Within GGA-PBEsol, Al8C5 in R-3m is found to have a density of states within about 0.4 eV of the Fermi energy of 0.247 states/eV per atom.
HfSnO4 in I4_1/a (at a pressure of 12 GPa) was studied in GGA-PBEsol, where its directionally averaged hole effective mass (harmonic mean) equals 1.768 m_e.
germanium antimonide in Fm-3m was studied in GGA-PBE, where its avg. Fermi velocity v_F equals 13.82 10⁵ m/s, its Hill shear modulus equals 30.00 GPa, its E_VRH equals 77.00 GPa, its elastic stiffness constant C11 equals 145.2 GPa, its elastic stiffness constant C12 equals 16.30 GPa and its elastic stiffness constant C44 equals 16.95 GPa.
Within MACE-MPA-0 (machine-learned potential), YSc2In2N5 in Imm2 ((001) plane strained biaxially by +2%) is found to have a volume per atom of 13.1 Å^3/atom.
YInGa2O6 in P-3m1 was studied in r²SCAN, where its Θ_D (elastic) equals 525.9 K.
B2 RuAl in Pm-3m was studied in GGA-PBEsol, where its volume per atom equals 13.2 Å^3/atom. In experiments on RuAl (Pm-3m), the volume is 13.39 Å³/atom (diffraction).
Within LDA, Be2SbI in P3m1 is found to have a volume per atom of 23.6 Å^3/atom.
Within PET-MAD-S 1.6+D3(BJ) (machine-learned potential), Sc2AlN3 in C2/m (-4.5% axial strain in the [100] direction) is found to have an E(ε) − E(0) of 31.54 meV atom⁻¹ and a uniaxial stress (+ tensile, − compressive) of -22.16 GPa.
Within GGA-PBEsol, zinc-blende AlP in F-43m (-2% biaxial strain in the (001) plane) is found to have an ε(0) of 10.4. In the lab, unstrained AlP (F-43m) shows a static permittivity of 9.8 (300 K).
Within GGA-PBEsol, KLaSn2O6 in I-42m ((001) plane strained biaxially by -0.75%) is found to have a (001) out-of-plane strain of 0.558 %.
Sc2AgSn in F-43m was studied in MACE-MPA-0 (machine-learned potential), where its lowest optical phonon frequency at Γ (imaginary shown as negative) equals 59.99 cm-1.
ZrMoCS in P-6m2 was studied in MACE-MPA-0 (machine-learned potential), where its volume per atom equals 14.0 Å^3/atom.
FeCu in R-3m was studied in PET-OMat-S (machine-learned potential), where its elastic stiffness constant C44 equals 52.10 GPa.
Within r²SCAN, Nb2S5 in C2/m (remark: doubtful: it includes the strain energy of another functional's geometry) is found to have a formation energy per atom of -0.81 eV per atom.
Ag9InSn2 in P-6m2 ((11-20) plane strained biaxially by -1.2%) was studied in GGA-PBEsol, where its density of states within about 0.4 eV of the Fermi energy equals 0.316 states/eV per atom.
lithium fluoride ((001) plane strained biaxially by +0.5%) was studied in PET-OMAD-S (machine-learned potential), where its volume per atom equals 8.1 Å^3/atom. Experiment gives unstrained LiF (Fm-3m) a volume of 8.17 Å³/atom (diffraction).
Within GGA-PBE, AlBiO4 in P63mc is found to have a calculated energy gap of 0.59 eV.
Within GLLB-SC, ZnCdGa4O8 in F-43m (-4.5% biaxial strain in the (001) plane, other dimensions held) is found to have a calculated energy gap of 4.46 eV.
Within GGA-PBEsol, VTi3Si4 in Pmmm is found to have a volume per atom of 13.8 Å^3/atom.
silica in P6_322 ((11-20) plane strained biaxially by +0.75%) was studied in r²SCAN, where its E(ε) − E(0) equals 1.122 meV atom⁻¹ and its average in-plane stress (tensile positive) equals 1.482 GPa.
ordered In0.5Al0.5Sn2As in P-6m2 was studied in SevenNet-0 (machine-learned potential), where its bulk modulus B_0 equals 34 GPa.
strontium nickel molybdate in I4/m was studied in PBE0 (remark: not the ground state), where its net magnetic moment μ equals 0.20 μ_B/atom.
Within GGA-PBEsol, Ti2N2O in I4/mmm is found to have a Hill shear modulus of 44.19 GPa, an E_VRH of 122.5 GPa, a Poisson's ratio (Voigt–Reuss–Hill average) of 0.386, a polycrystalline longitudinal sound velocity of 8.465 km s⁻¹ and a shear sound speed (polycrystalline) of 3.645 km s⁻¹.
ordered Sn1.5Si1.5N4 in Pm was studied in PET-OMat-S (machine-learned potential), where its Hill shear modulus equals 56.86 GPa, its E_VRH equals 149.1 GPa, its Poisson's ratio (Voigt–Reuss–Hill average) equals 0.311, its calculated Vickers hardness (empirical relation) equals 8.586 GPa, its polycrystalline longitudinal sound velocity equals 6.560 km s⁻¹ and its shear sound speed (polycrystalline) equals 3.433 km s⁻¹.
Th2Ag in I4/mcm was studied in SevenNet-0 (machine-learned potential), where its volume per atom equals 28.3 Å^3/atom. Measurements on Th2Ag (I4/mcm) find a volume of 28.06 Å³/atom (diffraction).
ordered Ge2.5Sn0.5N4 in I-4 was studied in SevenNet-l3i5+D3(BJ) (machine-learned potential), where its Hill shear modulus equals 81.19 GPa, its E_VRH equals 211.1 GPa, its elastic stiffness constant C11 equals 240.4 GPa, its elastic stiffness constant C12 equals 144.7 GPa, its elastic stiffness constant C13 equals 145.8 GPa and its elastic stiffness constant C33 equals 230.1 GPa.
Within LDA (VWN), Co2HfSi2 in I4/mmm (at a pressure of 8 GPa) is found to have a calculated energy gap of 0.00 eV.
PbMoO3Se in Amm2 was studied in MACE-MPA-0 (machine-learned potential) (remark: without LO-TO splitting), where its highest optical phonon frequency at Γ equals 721 cm-1.
Within PET-OMat-S (machine-learned potential), ScMn6Ge6 in P6/mmm (+3% uniaxial strain along [1-100]) is found to have an E(ε) − E(0) of 8.902 meV atom⁻¹ and a uniaxial stress (+ tensile, − compressive) of 6.578 GPa.
Within MACE-MPA-0 (machine-learned potential), PbSnS2 in R-3m is found to have a volume per atom of 26.2 Å^3/atom.
Within r²SCAN, CdZn2S3 in P6_3mc is found to have a volume per atom of 21.4 Å^3/atom.
Within r²SCAN, RuO2 in Pa-3 is found to have a unit cell dimension a of 4.838 angstrom, a ρ_calc of 7.805 g/cm3 and an average distance from each atom to its closest neighbor of 1.981 angstrom. In experiments on RuO2 (Pa-3), a = 4.859 Å (time-of-flight neutron powder diffraction). In experiments on RuO2 (rutile, P42/mnm), the density is 6.97 g/cm³.